Simulation summary

r2SCAN+rVV10 run on RbZn4P3 [P4/mmm, No. 123] finished: bulk modulus B = 46 GPa
DFT-r2SCAN run on YCu3Ru4O12 [Im-3, No. 204] finished: bulk modulus B = 241 GPa
DFT-r2SCAN run on Fe6Ga2B [Fm-3m, No. 225] finished: bulk modulus B = 150 GPa
DFT-r2SCAN run on Y6Ni2Pt [Immm, No. 71] finished: bulk modulus B = 67 GPa
DFT-r2SCAN run on La4O [Pm-3m, No. 221] finished: bulk modulus B = 47 GPa
r2SCAN+U run on BaNi2(AsO4)2 [R-3, No. 148] finished: bulk modulus B = 70 GPa
DFT-r2SCAN run on TiMoB2 [Amm2, No. 38] finished: bulk modulus B = 276 GPa
DFT-r2SCAN run on GeSiS3 [P21/c] finished: bulk modulus B = 14 GPa
r2SCAN+rVV10 run on Ca(N3)2 [Fddd, No. 70] finished: bulk modulus B = 55 GPa [experiment: bulk modulus = 31 GPa]
r2SCAN+rVV10 run on ZrTi3As2 [I4mm, No. 107] finished: bulk modulus B = 147 GPa
r2SCAN+U run on Ba3V4O13 [C2/c, No. 15] finished: bulk modulus B = 45 GPa
DFT-r2SCAN run on Ta2Au [P42/mnm] finished: bulk modulus B = 219 GPa
r2SCAN+rVV10 run on PmHg2Te [Cmcm, No. 63] finished: bulk modulus B = 60 GPa
DFT-r2SCAN run on MnCo2Ga4 [R-3m, No. 166] finished: bulk modulus B = 143 GPa
r2SCAN+rVV10 run on LiSn2Te3 [Immm] finished: bulk modulus B = 42 GPa
r2SCAN+rVV10 run on In2BiSe [I41/amd, No. 141] finished: bulk modulus B = 56 GPa
r2SCAN+rVV10 run on CaTe3O8 [C2/c] finished: bulk modulus B = 79 GPa
DFT-r2SCAN run on LiBa2Ag3Bi4 [P-4m2, No. 115] finished: bulk modulus B = 45 GPa
DFT-r2SCAN run on SrCe2N3 [P63/mmc, No. 194] finished: bulk modulus B = 117 GPa
DFT-r2SCAN run on Sr5CaO6 [C2/m] finished: bulk modulus B = 96 GPa
DFT-r2SCAN run on Ni3RhAl4 [P4/mmm, No. 123] finished: bulk modulus B = 186 GPa
r2SCAN+rVV10 run on Bi5Se8 [F-43m, No. 216] finished: bulk modulus B = 31 GPa
r2SCAN+D4 run on CdS2O3·2H2O [P21/c] finished: bulk modulus B = 32 GPa
r2SCAN+U run on SrNi2(PO4)2 [P-1, No. 2] finished: bulk modulus B = 90 GPa
DFT-r2SCAN run on Y6TeO12 [R-3, No. 148] finished: bulk modulus B = 154 GPa
r2SCAN+U run on BiMnO3 [Pnma, No. 62] finished: bulk modulus B = 150 GPa
r2SCAN+rVV10 run on CsCl-type LaZn [Pm-3m] finished: bulk modulus B = 51 GPa
r2SCAN+rVV10 run on InSbS3 [P21/m, No. 11] finished: bulk modulus B = 41 GPa
r2SCAN+U run on CrOF [Pmn21, No. 31] finished: bulk modulus B = 170 GPa
DFT-r2SCAN run on Rh2O3(II)-type Ga2O3 finished: bulk modulus B = 235 GPa [experiment: Ga2O3 (β, C2/m): bulk modulus = 202 GPa]
DFT-r2SCAN run on Rh2TiSn [I4/mmm, No. 139] finished: bulk modulus B = 203 GPa
DFT-r2SCAN run on Ba2ZnTeO6 [Fm-3m, No. 225] finished: bulk modulus B = 133 GPa [experiment: Ba2ZnTeO6 (12-layer polytype, R-3m): bulk modulus = 108 GPa (powder, synchrotron X-ray diffraction in a diamond anvil cell with neon)]